Computed values

We ran PBE+D3(BJ) on Cr2MoS6 (#12) and found that its cell volume per atom is 16.1 A^3/atom.
We ran GGA-PBE on the (010) surface plane of ordered Sb2Se1.5Te1.5 (#12) (4.1 Å thick film) and found that its EA is 3.49 eV.
We ran LDA on the (11-20) surface of PdAu (R-3m) (5.6 Å film) and found that its surface formation energy is 1.85 J m⁻².
We ran r²SCAN on In substituting for Pt (next to 3 S, 1 Se and 2 Te) in Pt3TeS3Se2 (Cm) (1 in 9) and found that its near-Fermi-level density of states (DOS, window half-width ≈ 0.4 eV) is 0.185 states/eV per atom.
We ran PBE+D3(BJ) on the (11-20) surface plane of CdHgBe2S4 (#156) (9.3 Å thick film) (remark: doubtful: it includes the strain energy of another functional's geometry) and found that its surface formation energy is 0.22 J m⁻².
We ran r²SCAN on the (010) surface plane of marcasite-type ruthenium diarsenide (6.2 Å thick film) and found that its EA is 4.85 eV.
When ordered Sc0.5In0.5N (#12) is calculated with PET-MAD-S 1.6+D3(BJ) (machine-learned potential), the bulk modulus B is 199 GPa.
When a freestanding sheet of VSnS4 (#10) (2 ML) is calculated with PBE+D3(BJ), the net spin moment is 0.12 Bohr magnetons per atom.
We ran LDA on Al5BP6 (#157) and found that its cell volume per atom is 18.4 A^3/atom.
We ran r²SCAN on the (110) surface plane of IrRhAl2 (#123) (6.3 Å thick film) and found that its surface formation energy is 2.13 J m⁻².
When S_Se⁰ (site 2 of 2) in Cd6S3Se2Te (#8) (cell size N_atoms = 36) is calculated with HSE06@PBE, the theoretical largest energy gap near the Fermi level is 1.342 eV and the theoretical energy of the lowest unoccupied state relative to the highest occupied state is 1.342 eV.
We ran GGA-PBEsol on the (100) surface of RhCo (C2/m) (8.3 Å film) and found that its surface formation energy is 2.38 J m⁻².
We ran PW91 on HgPb2Sn (Cm) (remark: doubtful: it includes the strain energy of another functional's geometry) and found that its formation energy referenced to the C2/m phases of Pb3Sn and Hg3Sn is -1.516 meV atom⁻¹.
We ran GGA-PBE on B3 beryllium sulfide and found that its ⟨ε∞⟩ is 5.262, its static refractive index n(0) averaged over directions is 2.294 and its ne − no is 0.000.
When Hf_Zr (next to 2 Al, 3 Pb and 6 Zr) in Zr4AlPb (#187) (1 of 24 replaced) is calculated with GGA-PBE, the near-Fermi-level density of states (DOS, window half-width ≈ 0.4 eV) is 0.743 states/eV per atom.
When V_Pb⁰ in PbCdSSe (#160) (28-atom supercell, referenced to the pure elements) is calculated with optB88-vdW (remark: doubtful: it includes the strain energy of another functional's geometry), the E_form is 2.46 eV.
We ran HSE03 on a freestanding sheet of CdTiBrCl5 and found that its theoretical VBM–CBM gap is 2.87 eV.
We ran LDA on the (11-20) surface plane of TlBiSeTe (#160) (8.7 Å thick film) and found that its EA is 4.05 eV.
As measured, unstrained HfSe2 (C6, P-3m1) has a = 3.733, c = 6.146 Å. When hafnium diselenide (HfSe2) (#164) ((0001) biaxial strain, ε∥ = -0.75%) is calculated with PBE+D3(BJ), the lattice parameter along the a axis is 3.687 Å and the lattice constant c is 6.096 Å.
We ran PET-OMAD-S (machine-learned potential) on ScAlSb2 (R3m) and found that its polycrystalline shear modulus in the Voigt-Reuss-Hill approximation is 7.45 GPa, its modulus of elasticity (Hill average) is 21.22 GPa, its stiffness matrix element C11 is 61.52 GPa, its stiffness matrix element C12 is 31.48 GPa, its stiffness matrix element C13 is 38.28 GPa and its stiffness matrix element C33 is 89.45 GPa.
Experiment gives MnPt3 (Pm-3m) a volume of 14.83 Å³/atom (diffraction). We ran GGA-PBEsol on L12 MnPt3 and found that its cell volume per atom is 14.5 A^3/atom.
We ran r²SCAN on a (100) film of MnP (about 10 Å thick) and found that its near-Fermi-level density of states (DOS, window half-width ≈ 0.2 eV) is 0.486 states/eV per atom, its spin polarization ratio near the Fermi energy is -13.01 % and its largest local magnetic moment (spin contribution) is 2.660 μ_B.
We ran revPBE on the (11-20) surface plane of Al2AsBi (#160) (8.4 Å thick film) and found that its VBM depth below vacuum is 4.61 eV.
We ran r²SCAN on Ta substituting for Hf (site 1 of 2) in Hf3ZrO8 (P-4m2) (8.33% Ta) and found that its lattice parameter along the a axis is 3.573 Å, its lattice constant c is 10.36 Å, its average of the 4 shortest interatomic distances from the doping site is 2.007 Å and its relative change in volume per atom is -0.066 %.